Calculated properties

rhombohedral ordered Ga0.5Al0.5P (R3m), (0001)-plane biaxial strain: -0.75% by PBEsol => mean atomic volume 20.1 Å³/atom
orthorhombic Au1 Pd3 W2 (Pmm2) by HISS => mean atomic volume 15.0 Å³/atom
rhombohedral Fr1 Se2 Y1 (R-3m) by ωB97X => theoretical energy band gap 7.05 eV
rock-salt SnSe (Fm-3m), -1.2% uniaxial strain along [110] by BEEF-vdW => strain-induced change in total energy 0.726 meV/atom, stress along the uniaxial loading direction (positive for tension) -0.667 GPa
cubic Gd3 Mg1 O1 (Pm-3m) by MACE-MPA-0 (machine-learned potential) (remark: not the ground state) => formation energy -1.21 eV per atom
Hg4SSe3 (P-4m2) by PET-OMAD-S (machine-learned potential) => arithmetic mean of the Voigt and Reuss shear moduli 13.63 GPa, isotropic Young's modulus in the Voigt–Reuss–Hill (VRH) scheme 37.59 GPa, C11 76.96 GPa, C12 31.85 GPa, C13 46.99 GPa, C33 60.45 GPa
CdZnTe2 (P3m1) by r2SCAN => theoretical Eg^dir 1.223 eV
monoclinic Ag1 Al2 Cu2 (Cm) by PBEsol => resistivity ρ at 300 K 8.9 uOhm cm
orthorhombic Cu1 K1 S1 (Cmcm) by r²SCAN+D4 => mean atomic volume 21.2 Å³/atom
rhombohedral ordered Na0.5Li0.5SnF3 (R3) by MS0 => mean atomic volume 15.3 Å³/atom
La2YCl3 (C2/m) by HSE06+D3(BJ) => theoretical energy band gap 0.00 eV
Hf3S2Se2Te2 (P3m1) by HSE06+D3(BJ) => bulk elastic modulus 40 GPa
RbMgTlF4 (I4mm), +2.4% biaxial strain in the (001) plane by LDA => mean atomic volume 15.5 Å³/atom
hexagonal La2 Ni2 P1 Si1 (P-6m2) by HISS => mean atomic volume 19.7 Å³/atom
trigonal Mg3 S1 Te2 (P-3m1), (10-10)-plane biaxial strain: +2% by mTASK => theoretical Eg^dir 3.260 eV
hexagonal diamond Si (P63/mmc), (0001)-plane biaxial strain: +1.5% by PBEsol (remark: without LO-TO splitting) => ω_max(Γ) 495 1/cm; vs lab value: unstrained Si (4-layer polytype, P63/mmc): highest zone-centre phonon 516 cm⁻¹ (powder, Raman at room temperature)